We ran DFT (r2SCAN) on monoclinic CsInTe2 [No. 15] and found that its volume is 44.5 Å^3/atom. As measured, it has a volume of 42.56 Å³/atom (293 K, diffraction).
We ran vdW-DF2 on V5Si3 [I4/mcm] and found that its volume is 13.6 Å^3/atom. Measurements on V5Si3 (I4/mcm) find a volume of 13.21 Å³/atom (diffraction).